Calculated properties

Crystal & Symmetry & expt. & Method & Result \\
\hline
LiFePuO$_{6}$ & P4$_{2}$nm & - & r2SCAN shifted to the HSE06 gap & refractive index at 589 nm (E ⊥ c) 2.97; n (E ∥ c, λ = 589 nm) 3.04 \\
CuTi5S10 & P-1 & - & DFT (r2SCAN) & ρλ product along the least favorable axis 68.6 ×10⁻¹⁶ Ω m² \\
MnGa & C2/m & - & DFT (r2SCAN) & plasma frequency 3.07 eV; RMS Fermi velocity 3.65 ×10⁵ m/s; ρ·λ 21.8 ×10⁻¹⁶ Ω m²; smallest principal plasma frequency 2.42 eV; ħω_p (max) 3.89 eV; ρλ along the most favorable axis 15.0 ×10⁻¹⁶ Ω m² \\
LiBiIn$_{4}$S$_{8}$ & R3m & - & DFT (r2SCAN) & hole effective mass m$_{h}$* in the (001) plane 1.6 mₑ; hole effective mass along [001] 0.83 mₑ \\
TlSbP$_{2}$Se$_{6}$ & P2$_{1}$ & band gap 1.68 eV (powder, diffuse reflectance) & hybrid DFT (HSE06) & calculated bandgap 2.1 eV \\
Ga$_{8}$Ge & Fmmm & - & DFT (r2SCAN) & DOS at E$_{F}$ 0.39 per eV per atom \\
BaCuSn2 & Cmcm & - & DFT (r2SCAN) & Im ε$_{inter}$ at ħω = 3 eV 13; Im ε$_{inter}$ at ħω = 5 eV 6.3 \\
Mg$_{16}$CuAl$_{12}$ & Cm & - & DFT (r2SCAN) & main component V$_{zz}$ of the EFG tensor at Cu -1.46 ×10²¹ V/m²; Cu quadrupolar asymmetry parameter η$_{Q}$ 0.66; magnitude of the Cu quadrupole coupling constant 7.77 MHz; max. NQR freq. (Cu) 4.16 MHz \\